Calculated properties

## Sb$_2$AsS$_2$ [C2/m, no. 12]
optB86b-vdW results
volume: 24 Å³/atom
expt.: volume 24.04 Å³/atom (diffraction)

## KGdCuO$_3$ [Immm, no. 71]
r2SCAN+U results
volume: 15 Å³/atom

## CuBe$_2$GaSe$_4$ [I$\bar{4}$2m, no. 121]
r2SCAN+rVV10 results
volume: 19 Å³/atom

## Tm2Al3 [Fdd2]
DFT (r2SCAN) results
volume: 22 Å³/atom

## V$_4$MoMn [P4/mmm, no. 123]
DFT (r2SCAN) results
volume: 13 Å³/atom

## YPoSe [Cmcm]
r2SCAN+rVV10 results
volume: 32 Å³/atom

## Ag2HgSnTe2S2 [#5]
r2SCAN+rVV10 results
volume: 28 Å³/atom

## LiTm$_2$Rh$_3$ [P$\bar{3}$m1, no. 164]
DFT (r2SCAN) results
volume: 17 Å³/atom

## NiSb2O6 [P42/mnm]
DFT (r2SCAN) results
volume: 11 Å³/atom

## CaPrSi$_3$ [P2$_1$/m, no. 11]
DFT (r2SCAN) results
volume: 22 Å³/atom

## Ba$_3$Al$_3$NbSi$_2$O$_{14}$ [P321, no. 150]
hybrid DFT (HSE06) results
volume: 14 Å³/atom

## AgMg$_2$AlSe$_4$ [I$\bar{4}$2m, no. 121]
r2SCAN+rVV10 results
volume: 25 Å³/atom